rhombohedral Cs4AlNbBr12 [R-3m] was studied in DFT-PBE, where its volume equals 39 Å³ per atom.
Within MACE-MPA-0 (machine-learned potential), tetragonal BaSr2Sn3O9 [P4/mmm] (-1.5% (001) biaxial strain) is found to have a volume of 14 Å³ per atom.
Within DFT-PBEsol, orthorhombic PdNi3 [Cmmm] (-2.4% (100) biaxial strain) is found to have a volume of 11 Å³ per atom.
Co4GeSi3 [P21] (at 10 GPa) was studied in SevenNet-0 (machine-learned potential), where its volume equals 11 Å³ per atom.
Within DFT-PBE, orthorhombic Mg14SiBi [Amm2] is found to have a volume of 23 Å³ per atom.
Within DFT-PBE, trigonal Mo4Cr4CN7 [P3m1] (+1.6% (0001) biaxial strain) (remark: doubtful) is found to have a volume of 9 Å³ per atom.
Measurements on unstrained ZnTe (F-43m) find a volume of 28.22 Å³/atom (diffraction). Within DFT-PBE, hexagonal ZnTe (zinc telluride) [P6422] (+2.25% (0001) biaxial strain) is found to have a volume of 27 Å³ per atom.
Experiment gives CdIn2O4 (Fd-3m) a volume of 13.75 Å³/atom (diffraction). Within DFT-PBE, spinel cadmium indium oxide [Fd-3m] is found to have a volume of 15 Å³ per atom.
Within DFT-PBEsol, Pd2AgCu [Fm-3m] is found to have a volume of 14 Å³ per atom.
Experiment gives Ta3Au (Pm-3n) a volume of 17.78 Å³/atom (diffraction). A15 Ta3Au was studied in DFT-PBEsol, where its volume equals 17 Å³ per atom.
In the lab, unstrained ZrO2 (P42/nmc) shows a volume of 11.16 Å³/atom (diffraction). ZrO2 [P42/nmc] (+1% biaxial strain in the (110) plane) was studied in PET-OMAD-S (machine-learned potential), where its volume equals 11 Å³ per atom.
Experimentally, NaMo6Se8 (R-3) at ambient pressure has a volume of 20.66 Å³/atom (300 K, diffraction). Within PET-OMat-S (machine-learned potential), Chevrel-phase NaMo6Se8 (pressure: 2 GPa) is found to have a volume of 20 Å³ per atom.